DFT results

DFT-LDA run on 2H-tungsten(IV) selenide, +2% biaxial (0001) strain at constant perpendicular cell length (remark: without LO-TO splitting) finished: highest Γ-point phonon frequency = 304 cm^-1; vs lab value: unstrained WSe2 (P63/mmc): highest zone-centre phonon = 310 cm⁻¹ (resonant Raman scattering)
BLYP run on alpha-molybdenum diboride [P6/mmm, #191], (0001) in-plane biaxial strain of -1% (remark: without LO-TO splitting) finished: highest Γ-point phonon frequency = 830 cm^-1
MACE-MPA-0 (machine-learned potential) run on NaAlH₄ (sodium tetrahydroaluminate) [P4₂/nmc, #137] (remark: without LO-TO splitting) finished: highest Γ-point phonon frequency = 1796 cm^-1; vs lab value: NaAlH4 (I41/a): highest zone-centre phonon = 1762 cm⁻¹ (Raman)
DFT-LDA run on PbSnO₃ (lead metastannate) [Amm2, #38], (010) in-plane biaxial strain of +2.25% (remark: without LO-TO splitting) finished: highest Γ-point phonon frequency = 623 cm^-1